DFT results

compound  space group  system  experimental value  theory  remark  result
KLiNi2O4  C2/m  double counting: following, kelvin: 600  -  PBEsol+DMFT at 600 K, paramagnetic  -  largest long-time local moment (z component, paramagnetic DMFT) 1.0 μ_B; highest DMFT-calculated instantaneous local moment along the quantization axis 1.35 μ_B
NaPrTe<sub>2</sub>  R-3m, No. 166  -  -  GGA-PBE  4f moments left out  magnetic moment per atom 0.00 μ_B/atom
LiYAs  P63/mmc  -  -  GGA-PBE  -  mean atomic volume 19.2 Å³/atom
MnFeCo  Pnma, No. 62  -  -  r²SCAN  -  formation energy per atom -0.04 eV atom⁻¹
Na<sub>2</sub>MnSn  P6/mmm, No. 191  -  -  r²SCAN  -  magnetic moment per atom 0.00 μ_B/atom
Cu<sub>3</sub>SbS<sub>4</sub>  Pmn2<sub>1</sub>, No. 31  -  Cu3SbS4 (I-42m): volume = 19.55 Å³/atom (diffraction)  HSEsol  -  mean atomic volume 19.0 Å³/atom
BeW<sub>3</sub>N<sub>6</sub>  R3m, No. 160  -  -  r²SCAN  -  volumetric mass density 11.51 g/cm^3; energy above the convex hull of competing phases 106 meV/atom; energy of cohesion 6.19 eV atom⁻¹
NaGdF<sub>4</sub>  I4<sub>1</sub>/a, No. 88  -  -  GGA-PBE  -  mean atomic volume 14.4 Å³/atom
Th<sub>6</sub>FeGe<sub>3</sub>  Immm, No. 71  -  -  r²SCAN  -  largest atomic magnetic moment 2.50 μ_B; magnetisation μ<sub>0M</sub> 0.00 T; absolute spin polarisation at the Fermi level 0.0 %; ferromagnetic stabilization energy relative to the lowest competing magnetic order -20 meV per magnetic atom
C7H12N2Cl2  Cmcm  -  -  HSE06+D3  -  magnetic moment per atom 0.00 μ_B/atom
ordered Ga<sub>0.5</sub>Al<sub>0.5</sub>Te<sub>0.75</sub>Se<sub>0.25</sub>  P3m1, No. 156  -  -  r²SCAN+rVV10  -  formation energy per atom -0.51 eV atom⁻¹
RbTlAu<sub>2</sub>I<sub>4</sub>  I422, No. 97  -  -  r²SCAN+rVV10  -  theoretical E<sub>g</sub> 2.93 eV